formula & space group & case & theory & remark & result & observed \\
\hline
half-Heusler TiNiSi & - & - & PET-OMat-S (machine-learned potential) & doubtful & directionally averaged lattice thermal conductivity κL at 300 K 31.24 W/m-K; direction-averaged lattice contribution to the thermal conductivity at 300 K with every element isotopically pure 35.54 W/m-K & - \\
rock-salt BaTe & Fm-3m & +1.5% uniaxial strain along [001] & PET-MAD-S 1.6 (machine-learned potential) & - & directionally averaged lattice thermal conductivity κL at 300 K 7.104 W/m-K; in-plane (⊥ c) lattice thermal conductivity at 300 K 7.573 W/m-K; κL,c(300 K) 6.165 W/m-K; direction-averaged lattice contribution to the thermal conductivity at 300 K with every element isotopically pure 7.283 W/m-K & - \\
tetragonal rutile SnO2 & - & -1.5% (001) biaxial strain & PET-MAD-S 1.6 (machine-learned potential) & - & directionally averaged lattice thermal conductivity κL at 300 K 43.09 W/m-K; in-plane (⊥ c) lattice thermal conductivity at 300 K 37.40 W/m-K; κL,c(300 K) 54.49 W/m-K; direction-averaged lattice contribution to the thermal conductivity at 300 K with every element isotopically pure 45.56 W/m-K & unstrained SnO2 (P42/mnm): thermal conductivity = 0.311 W/(cm K), or 31.1 W/(m K) (ceramic, 315 K, 98 wt% SnO2, bulk density 6.5 g/cm3); unstrained SnO2 (rutile, P42/mnm): thermal conductivity = 55 W/(m K) (in the basal plane); unstrained SnO2 (tetragonal, P42/mnm): thermal conductivity = 51.4 W/(m K) (single crystal, along c, 298 K, laser flash) \\
zinc-blende Si0.5Ge0.5 & F-43m & -1.6% (001) biaxial strain & DFT (PBEsol) & doubtful & directionally averaged lattice thermal conductivity κL at 300 K 103.3 W/m-K; in-plane (⊥ c) lattice thermal conductivity at 300 K 100.2 W/m-K; κL,c(300 K) 109.6 W/m-K; direction-averaged lattice contribution to the thermal conductivity at 300 K with every element isotopically pure 137.4 W/m-K & - \\
ordered Ga0.5Al0.5As & P3m1 & - & PET-OMAD-S (machine-learned potential) & - & directionally averaged lattice thermal conductivity κL at 300 K 30.04 W/m-K; in-plane (⊥ c) lattice thermal conductivity at 300 K 32.28 W/m-K; κL,c(300 K) 25.58 W/m-K; direction-averaged lattice contribution to the thermal conductivity at 300 K with every element isotopically pure 30.44 W/m-K & Ga0.5Al0.5As (alloy, F-43m): thermal conductivity = 11 W/(m K) (alloy) \\
AlB2P2As & I-4m2 & +0.5% uniaxial deformation along [001] & PET-OMAD-S (machine-learned potential) & - & directionally averaged lattice thermal conductivity κL at 300 K 107.2 W/m-K; in-plane (⊥ c) lattice thermal conductivity at 300 K 128.1 W/m-K; direction-averaged lattice contribution to the thermal conductivity at 300 K with every element isotopically pure 109.3 W/m-K & - \\
K4BeP2 & R-3m & - & PET-OMat-S (machine-learned potential) & - & directionally averaged lattice thermal conductivity κL at 300 K 1.122 W/m-K; in-plane (⊥ c) lattice thermal conductivity at 300 K 1.089 W/m-K; κL,c(300 K) 1.190 W/m-K; direction-averaged lattice contribution to the thermal conductivity at 300 K with every element isotopically pure 1.124 W/m-K & - \\
ordered Ga0.5Al0.5Sb & P-4m2 & - & PET-OMat-S (machine-learned potential) & - & directionally averaged lattice thermal conductivity κL at 300 K 30.03 W/m-K; in-plane (⊥ c) lattice thermal conductivity at 300 K 30.61 W/m-K; κL,c(300 K) 28.86 W/m-K; direction-averaged lattice contribution to the thermal conductivity at 300 K with every element isotopically pure 30.53 W/m-K & - \\
B4AsN3 & P-43m & - & PET-MAD-S 1.6 (machine-learned potential) & - & directionally averaged lattice thermal conductivity κL at 300 K 39.36 W/m-K; direction-averaged lattice contribution to the thermal conductivity at 300 K with every element isotopically pure 40.65 W/m-K & - \\
c-BAs & - & P = 10 GPa & DFT (PBEsol) & - & directionally averaged lattice thermal conductivity κL at 300 K 1223 W/m-K; direction-averaged lattice contribution to the thermal conductivity at 300 K with every element isotopically pure 1387 W/m-K & BAs (cubic, F-43m) at ambient pressure: thermal conductivity = 1300 W/(m K) \\
cubic InP & F-43m & +2% (111) biaxial strain & PET-OMat-S (machine-learned potential) & - & directionally averaged lattice thermal conductivity κL at 300 K 57.08 W/m-K; in-plane (⊥ c) lattice thermal conductivity at 300 K 56.58 W/m-K; κL,c(300 K) 58.09 W/m-K; direction-averaged lattice contribution to the thermal conductivity at 300 K with every element isotopically pure 57.48 W/m-K & unstrained InP (F-43m): thermal conductivity = 68 W/(m K) (300 K, handbook value); unstrained InP (zincblende, F-43m): thermal conductivity = 0.7 W/(cm K) (300 K), thermal conductivity = 70 W/(m K) (298 K) \\
rhombohedral KNbO3 & R3m & -0.75% biaxial strain in the (0001) plane & PET-MAD-S 1.6+D3(BJ) (machine-learned potential) & - & directionally averaged lattice thermal conductivity κL at 300 K 9.120 W/m-K; in-plane (⊥ c) lattice thermal conductivity at 300 K 9.130 W/m-K; κL,c(300 K) 9.099 W/m-K; direction-averaged lattice contribution to the thermal conductivity at 300 K with every element isotopically pure 9.183 W/m-K & unstrained KNbO3 (orthorhombic, Amm2): thermal conductivity = 4 W/(m K) \\
zinc-blende AlP & - & - & PET-OMat-S (machine-learned potential) & - & directionally averaged lattice thermal conductivity κL at 300 K 92.09 W/m-K; direction-averaged lattice contribution to the thermal conductivity at 300 K with every element isotopically pure 92.09 W/m-K & thermal conductivity = 0.9 W/(cm K), or 90 W/(m K) (300 K) \\
InAl2P3 & I-4m2 & - & PET-OMAD-S (machine-learned potential) & - & directionally averaged lattice thermal conductivity κL at 300 K 27.80 W/m-K; in-plane (⊥ c) lattice thermal conductivity at 300 K 32.63 W/m-K; direction-averaged lattice contribution to the thermal conductivity at 300 K with every element isotopically pure 27.86 W/m-K & - \\
wurtzite AlN & P63mc & - & PET-OMat-S (machine-learned potential) & - & directionally averaged lattice thermal conductivity κL at 300 K 269.2 W/m-K; in-plane (⊥ c) lattice thermal conductivity at 300 K 277.9 W/m-K; κL,c(300 K) 251.7 W/m-K; direction-averaged lattice contribution to the thermal conductivity at 300 K with every element isotopically pure 269.5 W/m-K & thermal conductivity = 285 W/(m K) (295 K), thermal conductivity = 260 W/(m K) (substrate ceramic), thermal conductivity = 2.85 W/(cm K) (wurtzite, 300 K, highest measured value) \\
diamond (C) & - & - & PET-MAD-S 1.6 (machine-learned potential) & - & directionally averaged lattice thermal conductivity κL at 300 K 2238 W/m-K; direction-averaged lattice contribution to the thermal conductivity at 300 K with every element isotopically pure 3123 W/m-K & thermal conductivity = 2200 W/(m K) (300 K) \\